Crystal & Case & Method & Result & experiment \\
\hline
vacancy-ordered double perovskite Rb$_{2}$SnCl$_{6}$ & - & r2SCAN0 & calculated bandgap energy 4.84 eV & optical gap = 4.42 eV (powder, diffuse reflectance) \\
Zr2HfSnTe8 & sheet, -1.6% biaxial strain in its plane & DFT-PBE & ⟨d$_{NN}$⟩ 2.893 Å; vertical distance between the top and bottom atoms 3.633 Å; minimum first-shell distance around Sn 3.020 Å; maximum distance from Sn to its first-shell neighbors 3.040 Å & - \\